First-principles data

| Formula | Symmetry | Case | experiment | Functional | Remark | Result |
|---|---|---|---|---|---|---|
| CoNiSi4 | Imma | - | - | DFT (PBEsol) | doubtful: it includes the strain energy of another functional's geometry | energy relative to the R-3m order -1.732 meV/atom |
| hexagonal La2O3 | No. 164 | (0001) biaxial strain, ε = -2.4% | unstrained La2O3 (Ia-3): volume = 18.62 Å³/atom (diffraction) | PET-OMat-S+D3(BJ) (machine-learned potential) | - | volume 16 Å³/atom |
| Nb2MnB2 | P4/mbm | no spin | - | DFT (PBEsol) | - | calculated band gap 0.0 eV |
| ordered Hf0.5Zr0.5N | No. 123 | pressurized to 6 GPa | - | DFT (PBE) | - | calculated band gap 0.0 eV |
| AgCo3Nb2 | No. 166 | uniaxial [1-100] strain of -1.5%, laterally clamped | - | DFT (PBE) | doubtful | net magnetic moment 0.8 μB/atom |
| B3InN4 | No. 44 | - | - | r²SCAN+D3(BJ) | doubtful: the gap is so narrow that the bands may be inverted | mean electron effective mass 0.66 m_e |
| wurtzite FLi | - | - | FLi (Fm-3m): formation enthalpy = -144.7 kcal/mol (298 K) | DFT-LDA | - | formation energy -3.1 eV/atom |
| MgP4Rh6 | No. 187 | (0001) biaxial strain, ε = +2% | - | DFT (PBEsol) | - | density of states within about 0.4 eV of the Fermi level 0.448 states/eV per atom; energy relative to the unstrained cell 9.403 meV/atom; mean in-plane stress, positive in tension 5.289 GPa |
| Cr3Si-type Nb3Pt | - | (111) biaxial strain, ε = +1.5% | - | DFT (PBE) | - | density of states within about 0.2 eV of the Fermi level 1.250 states/eV per atom |
| AgAl2Cu | No. 8 | - | - | SevenNet-0 (machine-learned potential) | - | formation energy -0.1 eV/atom |
| ordered Mg0.5Zn0.5 | No. 221 | pressurized to 5 GPa | - | r2SCAN meta-GGA | - | volume 16 Å³/atom |
| BiInSe3 | - | sheet, +1.5% biaxial strain in its plane | - | HSE06 hybrid DFT | doubtful | electron affinity 4.6 eV |